{"formula": "NiAl", "sg": "C2/m", "case": "+1% biaxial strain in the (010) plane", "xc": "SCAN", "calculated band gap E_g [eV]": 0.0, "expt.": "unstrained NiAl (CsCl structure, Pm-3m): band gap = 0 eV (metallic, no gap)"}
{"formula": "ordered W0.5Mo0.5S2", "case": "two-dimensional structure", "xc": "HSE06@PBE", "calculated band gap E_g [eV]": 2.3}
{"formula": "cubic PbCsBr3", "sg": "Pm-3m", "xc": "HSE06 hybrid DFT", "calculated band gap E_g [eV]": 2.5}
{"formula": "orthorhombic NiCo2Mn", "sg": "Pmma", "case": "uniaxial strain ∥ [010]: +2%", "xc": "DFT (PBE)", "calculated band gap E_g [eV]": 0.0}
{"formula": "HGaO2", "sg": "Pnnm", "xc": "r2SCAN meta-GGA", "calculated band gap E_g [eV]": 4.2, "expt.": "HGaO2 (α, orthorhombic, Pnma): optical gap = 5.27 eV (direct allowed, sol-gel film on quartz annealed at 300 C, UV-VIS absorption)"}
{"formula": "trigonal BiAuS2", "sg": "P3m1", "xc": "revPBE+D3(BJ)", "calculated band gap E_g [eV]": 0.0}
{"formula": "trigonal Zn2Sn3MgO6", "sg": "P3m1", "xc": "vdW-DF-cx", "calculated band gap E_g [eV]": 0.8}
{"formula": "trigonal SnLi2N2", "sg": "P-3m1", "case": "uniaxial strain ∥ [0001]: +1%", "xc": "GW (G₀W₀@LDA)", "calculated band gap E_g [eV]": 3.1}
{"formula": "trigonal AlGa5N6", "sg": "P3m1", "xc": "DFT-LDA", "calculated band gap E_g [eV]": 2.3}
{"formula": "TiNiGePb", "sg": "Pmn21", "xc": "optB88-vdW", "calculated band gap E_g [eV]": 0.0}
{"formula": "cubic Co4CrTi", "sg": "F-43m", "case": "-2.25% biaxial strain in (001), no Poisson relaxation", "xc": "DFT (PBE)", "calculated band gap E_g [eV]": 0.0}
{"formula": "Ga2NAs", "sg": "P3m1", "case": "on the lattice of Ga2NP", "xc": "HSEsol", "calculated band gap E_g [eV]": 0.0}
{"formula": "Ni3Ag3Sn2", "sg": "Pmm2", "case": "+1% biaxial strain in the (010) plane", "xc": "DFT (PBE)", "calculated band gap E_g [eV]": 0.0}
{"formula": "hexagonal ordered Ge0.5Si0.5O2", "sg": "P63mc", "case": "at p = 20 GPa", "xc": "DFT (PBE)", "calculated band gap E_g [eV]": 5.1}
{"formula": "Sc3GaN4", "sg": "Cmmm", "xc": "GW (G₀W₀@PBE)", "calculated band gap E_g [eV]": 1.3}
{"formula": "rhombohedral InPdAg2Au", "sg": "R3m", "case": "ε_biax = -1.2% in the (0001) plane", "xc": "DFT (PBEsol)", "calculated band gap E_g [eV]": 0.0}
{"formula": "monoclinic ZrPb2GeN4", "sg": "Cm", "xc": "DFT (PBE)", "calculated band gap E_g [eV]": 1.8}
{"formula": "hexagonal AgEuAs", "sg": "P63/mmc", "xc": "DFT (PBEsol)", "calculated band gap E_g [eV]": 0.0}
{"formula": "M'-TaLuO4", "sg": "P2/c", "case": "uniaxial strain ∥ [010]: +2%", "xc": "r2SCAN meta-GGA", "calculated band gap E_g [eV]": 4.6}
{"formula": "Pb3GeSe4", "case": "sheet", "xc": "DFT-LDA", "calculated band gap E_g [eV]": 0.8}
{"formula": "YAlPb", "sg": "Cmcm", "xc": "DFT (PBEsol)", "calculated band gap E_g [eV]": 0.0}
{"formula": "tetragonal GeSi5", "sg": "I-4m2", "case": "ε_biax = -2.25% in the (001) plane", "xc": "DFT (PBE)", "calculated band gap E_g [eV]": 0.3}
{"formula": "trigonal AlGaCu2O4", "sg": "P-3m1", "xc": "DFT (PBE)", "calculated band gap E_g [eV]": 1.2, "expt.": "CuAl0.5Ga0.5O2 (alloy, R-3m): band gap = 2.84 eV (optical absorption)"}
{"formula": "YScSi2O7", "sg": "C2", "xc": "HSE06 hybrid DFT", "calculated band gap E_g [eV]": 6.7}
{"formula": "BaZrO3", "sg": "Pm-3m", "case": "on the lattice of BaMoO3", "xc": "HSE06 hybrid DFT", "calculated band gap E_g [eV]": 4.9, "expt.": "unstrained BaZrO3 (perovskite, Pm-3m): band gap = 5.0 eV (powder, optical spectroscopy)"}
{"formula": "hexagonal Hg2K2AsSb", "sg": "P-6m2", "xc": "DFT (PBEsol)", "calculated band gap E_g [eV]": 0.0}
{"formula": "2H-InCuO2", "sg": "P63/mmc", "case": "ε_biax = +3.6% in the (0001) plane", "xc": "PBE+D3(BJ)", "remark": "doubtful: the gap is so narrow that the bands may be crossed or inverted", "calculated band gap E_g [eV]": 0.1}
{"formula": "HfRe2", "sg": "P63/mmc", "case": "+1.5% biaxial strain in the (0001) plane", "xc": "LDA (VWN)", "calculated band gap E_g [eV]": 0.0, "expt.": "unstrained HfRe2 (C14, P63/mmc): band gap = 0 eV (a metal, no gap)"}
{"formula": "tetragonal ordered Ge0.5Si2.5N4", "sg": "I-4", "case": "+3% biaxial strain in (001), no Poisson relaxation", "xc": "HSE06@PBE", "calculated band gap E_g [eV]": 4.7}
{"formula": "GeSi2N4", "sg": "Cc", "xc": "HSE06@PBE", "calculated band gap E_g [eV]": 4.7}
{"formula": "trigonal ordered Ga0.5Al0.5N", "sg": "P3m1", "case": "at p = 12 GPa", "xc": "HSE06@PBE", "calculated band gap E_g [eV]": 4.7}
{"formula": "tetragonal InCsCl4", "sg": "P42/nmc", "case": "ε_biax = -0.75% in the (001) plane", "xc": "HSE06@PBE", "calculated band gap E_g [eV]": 5.2}